| compound | symmetry | system | observed | method | result |
|---|---|---|---|---|---|
| BaGeTeO6 | P312 | - | - | r2SCAN meta-GGA | modulus of rigidity 50 GPa; Young's modulus (Y) 129 GPa |
| hexagonal Al<sub>3</sub>BS<sub>6</sub> | P6<sub>3</sub> | - | - | HSEsol | calculated E<sub>g</sub>^dir 4.01 eV; calculated density 2.11 g cm⁻³; decomposition energy (negative if stable) 66 meV/atom |
| monoclinic Sc<sub>2</sub>PbBa<sub>2</sub>S<sub>6</sub> | C2/c | (1 1 -1) slab | - | r2SCAN meta-GGA | surface formation energy 0.4 J/m² |
| GaSbHBr | P3m1 | - | - | HSE06 hybrid DFT | calculated E<sub>g</sub>^dir 1.44 eV; calculated band gap in the presence of spin-orbit coupling 1.21 eV |
| orthorhombic Y<sub>3</sub>Gd<sub>5</sub>O<sub>12</sub> | I2<sub>1</sub>2<sub>1</sub>2<sub>1</sub> | - | - | Boltzmann equation in r2SCAN | off-diagonal fraction κ<sub>OD</sub>/κ<sub>L</sub> at room temperature (BTE, r2SCAN) 5.79 %; mean phonon Γ/ω at room temperature (r2SCAN BTE) 1.48 % |
| Ru4Os5Ga3Al3Si9 | P-1 | - | - | r2SCAN meta-GGA | magnetic moment 0.0 μB/atom |
| hexagonal PbPt | P6<sub>3</sub>/mmc | - | volume = 21.49 Å³/atom (diffraction) | r2SCAN meta-GGA | volume 22 Å^3/atom |
| tetragonal InBeCl<sub>2</sub> | P-4m2 | - | - | r2SCAN meta-GGA | modulus of rigidity 7 GPa; Young's modulus (Y) 18 GPa |
| rhombohedral AlBe<sub>4</sub>Pt | R-3m | - | - | r2SCAN meta-GGA | formation energy -0.4 eV atom⁻¹ |
| cubic MnCd<sub>3</sub>O<sub>4</sub> | Pm-3m | - | - | r2SCAN+U | modulus of rigidity 55 GPa; Young's modulus (Y) 148 GPa |
| tetragonal Al<sub>4</sub>CuSc | I4/mmm | - | - | r2SCAN meta-GGA | minimum eigenvalue of the electron-phonon resistivity tensor ρ<sub>e</sub>-ph at room temperature 7.25 μΩ-cm; ratio of the largest to the smallest principal resistivity 1.68; r2SCAN electron-phonon resistivity at 77 K in the Ziman approximation 0.92 μΩ-cm; temperature coefficient of the phonon-limited resistivity at room temperature in r2SCAN 0.392 % per K; Drude relaxation time at room temperature (r2SCAN) 19.8 fs; intraband plasma energy at the r2SCAN level 5.43 eV |
| monoclinic V<sub>2</sub>Ta<sub>2</sub>SrO<sub>11</sub> | Cc | - | - | r2SCAN meta-GGA | calculated density 5.12 g cm⁻³; decomposition energy (negative if stable) -5 meV/atom; atomization energy per atom 6.61 eV atom⁻¹ |